Calculated properties

DFT-r2SCAN predicts that Au2Sr4BaO8 in I4/mmm has a gap slope with pressure of 7.7 meV/GPa, a calculated gap slope with log volume of -0.76 eV, a calculated least direct gap slope with log volume of -0.76 eV and a hydrostatic bulk modulus of 98.5 GPa.
r2SCAN+rVV10 gives beta-HgCu2I4 in I-42m a gap slope with pressure of 5.1 meV/GPa, a calculated gap slope with log volume of -0.12 eV, a calculated least direct gap slope with log volume of -0.12 eV and a hydrostatic bulk modulus of 24.3 GPa.
r2SCAN+rVV10 gives In2CaBa2As4 in C2/m a gap slope with pressure of -13.7 meV/GPa, a calculated gap slope with log volume of 0.60 eV, a calculated least direct gap slope with log volume of 1.65 eV and a hydrostatic bulk modulus of 43.5 GPa.
DFT-r2SCAN gives half-Heusler IrTiSb in F-43m a gap slope with pressure of 3.6 meV/GPa, a calculated gap slope with log volume of -0.61 eV, a calculated least direct gap slope with log volume of -1.85 eV and a hydrostatic bulk modulus of 172 GPa.
DFT-r2SCAN predicts that Ta2SrBaO7 in Immm has a gap slope with pressure of 8.6 meV/GPa, a calculated gap slope with log volume of -1.05 eV and a hydrostatic bulk modulus of 122 GPa.
DFT-r2SCAN predicts that Mg4Bi2O9 in P-3c1 has a gap slope with pressure of 31.8 meV/GPa, a calculated gap slope with log volume of -4.46 eV, a calculated least direct gap slope with log volume of -4.40 eV and a hydrostatic bulk modulus of 140 GPa.
DFT-r2SCAN predicts that BaV2SiO8 in C2/m has a gap slope with pressure of 37.3 meV/GPa, a calculated gap slope with log volume of -2.10 eV, a calculated least direct gap slope with log volume of -2.17 eV and a hydrostatic bulk modulus of 56.4 GPa.
DFT-r2SCAN predicts that AlGaCa2O5 in Ima2 has a gap slope with pressure of 20.4 meV/GPa, a calculated gap slope with log volume of -3.03 eV, a calculated least direct gap slope with log volume of -3.03 eV and a hydrostatic bulk modulus of 149 GPa.
DFT-r2SCAN predicts that AgTaP2O6(P2O7) in P212121 has a gap slope with pressure of 7.3 meV/GPa, a calculated gap slope with log volume of -0.24 eV and a hydrostatic bulk modulus of 33.1 GPa.
r2SCAN+U predicts that PdFeLa2O6 in C2/m has a gap slope with pressure of -31.2 meV/GPa, a calculated gap slope with log volume of 4.91 eV, a calculated least direct gap slope with log volume of 4.71 eV, a log moment slope with log volume of 0.23 and a hydrostatic bulk modulus of 158 GPa.
r2SCAN+U predicts that ZnMnP2O7 in P21/c has a gap slope with pressure of -2.3 meV/GPa, a calculated gap slope with log volume of 0.28 eV, a calculated least direct gap slope with log volume of 0.19 eV, a log moment slope with log volume of 0.02 and a hydrostatic bulk modulus of 120 GPa.
r2SCAN+rVV10 gives C8H10BaN4O8 in P-1 a gap slope with pressure of -35.7 meV/GPa, a calculated gap slope with log volume of 1.04 eV, a calculated least direct gap slope with log volume of 1.04 eV and a hydrostatic bulk modulus of 29.2 GPa.
r2SCAN+rVV10 predicts that C4H16Cl2CuN4O8 in P-1 has a gap slope with pressure of 1.8 meV/GPa, a calculated gap slope with log volume of -0.03 eV, a calculated least direct gap slope with log volume of 1.15 eV and a hydrostatic bulk modulus of 16.8 GPa.
DFT-r2SCAN predicts that TiSc4O4Se4 in C2/m has a gap slope with pressure of -9.7 meV/GPa, a calculated gap slope with log volume of 0.85 eV, a calculated least direct gap slope with log volume of 2.62 eV and a hydrostatic bulk modulus of 87.3 GPa.
DFT-r2SCAN predicts that Sc3YS6 in P21/m has a gap slope with pressure of -26.6 meV/GPa, a calculated gap slope with log volume of 2.16 eV, a calculated least direct gap slope with log volume of 2.16 eV and a hydrostatic bulk modulus of 81.1 GPa.
DFT-r2SCAN gives ZrAg4S4 in I-42m a gap slope with pressure of 48.2 meV/GPa, a calculated gap slope with log volume of -2.09 eV and a hydrostatic bulk modulus of 43.4 GPa.
r2SCAN+rVV10 gives C7H7ClCuNO2 in P21/c a gap slope with pressure of 30.9 meV/GPa, a calculated gap slope with log volume of -0.52 eV, a calculated least direct gap slope with log volume of -1.07 eV and a hydrostatic bulk modulus of 16.7 GPa.
DFT-r2SCAN gives AuCoS2 in R-3m a gap slope with pressure of -10.7 meV/GPa, a calculated gap slope with log volume of 1.17 eV, a calculated least direct gap slope with log volume of -0.37 eV and a hydrostatic bulk modulus of 109 GPa.
r2SCAN+rVV10 gives C3H18N3Na3O9S3 in R-3 a gap slope with pressure of -32.5 meV/GPa, a calculated gap slope with log volume of 0.81 eV, a calculated least direct gap slope with log volume of 0.46 eV and a hydrostatic bulk modulus of 24.8 GPa.
r2SCAN+rVV10 predicts that C13H14Cl2CoN2 in P21/m has a gap slope with pressure of -45.7 meV/GPa, a calculated gap slope with log volume of 0.55 eV, a calculated least direct gap slope with log volume of 0.50 eV, a log moment slope with log volume of 0.01 and a hydrostatic bulk modulus of 11.9 GPa.
r2SCAN+rVV10 gives SnAg2BaSe4 in I222 a gap slope with pressure of -77.1 meV/GPa, a calculated gap slope with log volume of 2.65 eV, a calculated least direct gap slope with log volume of 2.36 eV and a hydrostatic bulk modulus of 34.4 GPa.
DFT-r2SCAN predicts that NiTiBaP2 in I-4m2 has a gap slope with pressure of -1.6 meV/GPa, a calculated gap slope with log volume of 0.12 eV, a calculated least direct gap slope with log volume of -0.16 eV and a hydrostatic bulk modulus of 74.7 GPa.
r2SCAN+U predicts that Cr2NiGeO6 in R3 has a gap slope with pressure of 14.0 meV/GPa, a calculated gap slope with log volume of -3.17 eV, a calculated least direct gap slope with log volume of -3.17 eV, a log moment slope with log volume of 0.23 and a hydrostatic bulk modulus of 226 GPa.
DFT-r2SCAN gives Li2O2 in Pnma a gap slope with pressure of 5.7 meV/GPa, a calculated gap slope with log volume of -0.47 eV, a calculated least direct gap slope with log volume of -1.88 eV and a hydrostatic bulk modulus of 81.6 GPa. Experiment gives Li2O2 (P63/mmc) a bulk modulus of 94.77 GPa (powder, synchrotron XRD in a diamond anvil cell to 57 GPa).
DFT-r2SCAN gives VSrHO2 in P4/mmm a gap slope with pressure of -16.8 meV/GPa, a calculated gap slope with log volume of 2.26 eV, a calculated least direct gap slope with log volume of 2.09 eV, a log moment slope with log volume of 0.39 and a hydrostatic bulk modulus of 135 GPa.
r2SCAN+U gives CrZrSnO6 in P42nm a gap slope with pressure of 19.7 meV/GPa, a calculated gap slope with log volume of -4.34 eV, a log moment slope with log volume of 0.70 and a hydrostatic bulk modulus of 220 GPa.
DFT-r2SCAN gives Ta2BaK2O7 in I4/mmm a gap slope with pressure of 8.7 meV/GPa, a calculated gap slope with log volume of -0.90 eV, a calculated least direct gap slope with log volume of -0.72 eV and a hydrostatic bulk modulus of 103 GPa.
DFT-r2SCAN predicts that ZnRbBP2O8 in P-1 has a gap slope with pressure of 103 meV/GPa, a calculated gap slope with log volume of -3.55 eV, a calculated least direct gap slope with log volume of -3.67 eV and a hydrostatic bulk modulus of 34.7 GPa.
DFT-r2SCAN gives CuDyPbSe3 in Pnma (remark: 4f levels left out) a gap slope with pressure of -8.3 meV/GPa, a calculated gap slope with log volume of 0.43 eV, a calculated least direct gap slope with log volume of -0.61 eV and a hydrostatic bulk modulus of 52.6 GPa.
DFT-r2SCAN gives triclinic CaSi2O5 a gap slope with pressure of 64.2 meV/GPa, a calculated gap slope with log volume of -7.59 eV, a calculated least direct gap slope with log volume of -7.80 eV and a hydrostatic bulk modulus of 118 GPa. Measurements on CaSi2O5 (titanite structure, A2/a, C2/c) find a bulk modulus of 178.2 GPa (isothermal, high-pressure phase, K' fixed at 4, high-pressure X-ray diffraction).
DFT-r2SCAN predicts that In2CaP2 in P63/mmc has a gap slope with pressure of 47.0 meV/GPa, a calculated gap slope with log volume of -2.83 eV, a calculated least direct gap slope with log volume of -6.11 eV and a hydrostatic bulk modulus of 60.0 GPa.
DFT-r2SCAN gives MgCa2BaSi2O8 in P-3 a gap slope with pressure of 64.1 meV/GPa, a calculated gap slope with log volume of -7.33 eV, a calculated least direct gap slope with log volume of -7.39 eV and a hydrostatic bulk modulus of 114 GPa.